Computed values

Calculations on W₂Li₂O₇ (space group P1̄) (+2% biaxial strain in the (001) plane, other dimensions held) with DFT (r2SCAN) yield a mean distance to the nearest neighbour of 1.843 Å, a shortest distance from O to its first shell of neighbours of 1.743 Å and a longest distance from O to its first shell of neighbours of 2.188 Å.
With DFT (PBEsol), we obtain for CGeSi₄ (space group Imm2) a lowest optical phonon at the zone centre (negative if imaginary) of 100.1 cm⁻¹.
With SevenNet-0 (machine-learned potential), we obtain for Cd₃SSeTe (space group P3m1) (remark: without LO-TO splitting) a highest zone-center phonon of 245 cm-1.
Calculations on Al₂GaLuO₆ (space group C2/m) with PBE+D3(BJ) (remark: doubtful) yield a hole mass (harmonic mean over directions) of 1.775 m_e.
With DFT (PBE), we obtain for KHTa₂O₆ (space group R3) (remark: doubtful) an electron effective mass of 2.65 m_e.
Calculations on B₂AsSb (space group P4̄m2) (-1% biaxial strain in the (001) plane) with WC yield a theoretical smallest direct gap of 1.029 eV.
Calculations on beta-ZnNi (space group Pm3̄m) with DFT (r2SCAN) yield a volume of 11.6 Å³/atom. Experimentally, it has a volume of 12.30 Å³/atom (diffraction).
With DFT (PBEsol), we obtain for CoFe₄O₅ (space group I4/mmm) (+4.5% shear strain between [110] and [001]) (remark: doubtful: the cells may differ in a second way, such as a distortion that only some of them made, so their differences needn't come from the stated change) a density of states within about 0.2 eV of the Fermi level of 0.557 states/eV per atom, a spin polarisation near the Fermi level of -94.81 %, a largest spin moment on one atom of 3.494 μB, an energy relative to the unstrained cell of -6.606 meV/atom and a shear stress of -0.586 GPa.
Calculations on Sc3In2AlN6 (space group C2/m) (-2.4% biaxial strain in the (001) plane, other dimensions held) with MACE-MPA-0+D3(BJ) (machine-learned potential) yield an energy relative to the unstrained cell of 21.38 meV/atom and a mean in-plane stress, positive in tension of -13.63 GPa.
With DFT (LDA), we obtain for TaTiC₂ (space group P4/mmm) a volume of 10.3 Å³/atom.
With GLLB-SC, we obtain for M'-type TaYO₄ (+3% biaxial strain in the (100) plane) a hole mass (harmonic mean over directions) of 2.418 m_e.
With DFT (PBEsol), we obtain for Mg7Ti (space group Fm-3m) a magnetic moment of 0.19 μB/atom.
With DFT (r2SCAN), we obtain for AuTlTe2 (space group I-4m2) (-2.25% biaxial strain in the (001) plane) a lowest optical phonon at the zone centre (negative if imaginary) of 34.27 cm⁻¹.
With DFT (PBEsol), we obtain for PtRb₂Cl₄ (space group P4/mmm) (+3% uniaxial strain along [110], other dimensions held) a mean distance to the nearest neighbour of 2.609 Å, a shortest distance from Cl to its first shell of neighbours of 2.306 Å and a longest distance from Cl to its first shell of neighbours of 2.307 Å.
With r2SCAN+D3(BJ), we obtain for GaIn₂Se₂S₂ (space group P3m1) (at 4 GPa) a theoretical band gap of 0.00 eV.
Calculations on VLiNaO₂ (space group Cm) with DFT (PBE) yield a lattice constant a of 5.174 Å, a lattice constant b of 2.957 Å, a lattice constant c of 8.173 Å, a density of 2.998 g/cm³, a mean distance to the nearest neighbour of 2.076 Å and a β of the conventional cell of 90.37 °.
With RPBE+D3, we obtain for Li2Sr6SbAsO12 (space group R-3) (+1.6% biaxial strain in the (11-20) plane, other dimensions held) a theoretical band gap of 3.17 eV.
Calculations on CaCH₂O₃Cl (space group C2/m) (+2% biaxial strain in the (001) plane, other dimensions held) with HSE06@PBE yield a theoretical band gap of 5.32 eV.
Calculations on rock-salt GeC (+3% biaxial strain in the (001) plane, other dimensions held) with DFT (r2SCAN) (remark: doubtful; without LO-TO splitting) yield a highest zone-center phonon of 215 cm-1.
With DFT (PBEsol), we obtain for Pb₂Cs₂Br₃I₃ (space group Pmmm) (at 1 GPa) a longest distance from Cs to its first shell of neighbours of 4.388 Å and a change in volume of -4.595 %.
Calculations on BeGeCTe (space group I2₁2₁2₁) (-2.4% uniaxial strain along [100], other dimensions held) with DFT (r2SCAN) yield a theoretical band gap of 0.00 eV.
With MACE-MPA-0+D3(BJ) (machine-learned potential), we obtain for AlIn₅N₄P₂ (space group Cm) a volume of 17.2 Å³/atom.
With DFT (PBEsol), we obtain for Ni₆FeMn (space group P4/mmm) (-2% biaxial strain in the (001) plane) a magnetic moment of 1.18 μB/atom.
With SCAN, we obtain for ReWS2Se2 (space group P3m1) (at 6 GPa) a density of states within about 0.2 eV of the Fermi level of 0.382 states/eV per atom.